Formula, Space group, System, Functional, "Theoretical direct gap E_g,dir [eV]", measured
(0 0 1) pyrite-type RuTe2 surface, -, 9.6 Å thick layer, r²SCAN, 0.660, -
BP, #194, -, HSE, 0.491, "BP (F-43m): smallest direct gap 4.25 eV (film, photo- and electroreflectance)"